Formula	Space group	Case	Theory	Volume per atom [Å3/atom]	experiment
La2RuZnPb	Pmc21	-	r2SCAN	26	-
perovskite sodium metaantimonate	-	-	r2SCAN	11	volume 11.21 Å³/atom (diffraction)
CoAlO3	R3c	no spin	r2SCAN	8	-
AcRh2	Fd-3m, No. 227	-	r2SCAN	20	-
tantalum disulphide	P6_3mc, No. 186	-	rev-vdW-DF2	19	TaS2 (Fmm2): volume 35.06 Å³/atom (diffraction)
Li2BaI4	Pnma, No. 62	-	r²SCAN+rVV10	34	-
TiTaC2	R-3m, No. 166	-	r2SCAN	11	-
tetragonal tungstia	P4/ncc, No. 130	-	r2SCAN	14	volume 13.74 Å³/atom (diffraction)
RaUO4	P-1, No. 2	-	r²SCAN+rVV10	20	-
Rb2Pb2O3	I213	-	r2SCAN	24	-
Li2ZnSb	Fm-3m, No. 225	-	r2SCAN	17	-
pentalithium aluminate	Pbca, No. 61	-	r2SCAN	9	Li5AlO4 (Pmmn): volume 9.35 Å³/atom (diffraction)
K3ScV2O8	P-3m1	-	r2SCAN	15	volume 15.36 Å³/atom (293 K, diffraction)
sodium tetrathiosilicate	P-42_1c, No. 114	-	r2SCAN	22	-
Ca4O3(OH)2	P-3m1, No. 164	-	r²SCAN+rVV10	12	-
Yb3Si5	P-62m	-	r²SCAN+rVV10	19	-
Ag3ICl2	Cmcm	-	PBEsol	23	-
Li3AlTe3	Pm	-	r2SCAN	27	-
TmZrSb	I4/mmm, No. 139	-	r2SCAN	25	-
ZrSn3O8	P2, No. 3	-	r2SCAN	12	-
ScRh3B2	P6/mmm, No. 191	-	r2SCAN	13	-
Zr5Al2Si	Cmcm, No. 63	-	r2SCAN	20	-
L21 ScAu2In	-	-	r²SCAN+rVV10	19	volume 18.73 Å³/atom (diffraction)
Rb2CaHf11N16	P2_1/c, No. 14	-	r2SCAN	15	-